DFT results

trigonal Ba$_2$SrTi$_3$O$_9$ (barium strontium titanium oxide) in P3m1, #156 was studied in PBEsol (remark: doubtful: it includes the strain energy of another functional's geometry), where its heat of formation equals -3.19 eV/atom. trigonal BN$_2$Sc in P3m1, #156 was studied in PBEsol, where its static relative permittivity equals 35.9. Within PET-MAD-S 1.6 (machine-learned potential), monoclinic ordered Zr$_{0.5}$Ti$_{0.5}$Si$_2$ in C2/m, #12 (+1.6% biaxial strain in the (100) plane, other dimensions held) is found to have an elastic strain energy of 7.978 meV per atom and an average in-plane stress (tensile positive) of 4.938 GPa. orthorhombic AsNbO$_{10}$Ta$_2$ in Amm2, #38 (+3% biaxial strain in the (001) plane) was studied in PBE, where its average volume per atom equals 17.0 Å^3/atom. Within PBE, F$_6$K$_2$NaY double perovskite is found to have a calculated smallest direct gap of 6.286 eV. orthorhombic intermetallic La$_2$Ag$_3$Au$_3$Al$_4$ in Amm2, #38 (on the lattice of La2Ag3Cu3Al4) was studied in vdW-DF-C09, where its DOS within ~0.4 eV of E$_F$ equals 0.412 states/eV per atom. TaTiO4 in P-421m was studied in PBEsol, where its crystallographic density D$_x$ equals 7.268 g/cm^3, its mean NN distance equals 1.986 Å, its a-axis lattice constant equals 4.721 Å, its lattice parameter c equals 6.002 Å and its ⟨d⟩ from the Ti site to its 6 NNs equals 2.014 Å. Within PET-OMAD-S (machine-learned potential), tetragonal ordered Hf$_{0.5}$Zr$_{0.5}$C in P4/mmm, #123 (-4.5% uniaxial strain along [100], other dimensions held) is found to have an elastic strain energy of 35.82 meV per atom and a uniaxial stress (tension positive) of -21.93 GPa. Within r2SCAN, monoclinic Sc$_2$AlIn$_3$N$_6$ (scandium aluminum indium nitride) in C2/m, #12 is found to have a shortest center-to-vertex distance in the Sc coordination polyhedron of 2.231 Å and a maximum distance from Sc to its first-shell neighbors of 2.259 Å. Within PBE, rhombohedral Mn$_3$SnN (manganese tin nitride) in R$\bar{3}$m, #166 is found to have a DOS within ~0.4 eV of E$_F$ of 0.678 states/eV per atom and a maximum local spin moment of 2.636 μ_B. In the lab, Mn3SnN (Pm-3m) shows an ordered moment of 2.5 μB (powder, for Mn, 250 K, neutron diffraction). Within WC, tetragonal ordered Ge$_{0.5}$Si$_{0.5}$O$_2$ in P$\bar{4}$2$_1$m, #113 (+1.5% uniaxial strain along [001]) is found to have a calculated smallest direct gap of 2.778 eV. MgCd4O5 in R-3m was studied in MACE-MPA-0 (machine-learned potential), where its heat of formation equals -1.46 eV/atom.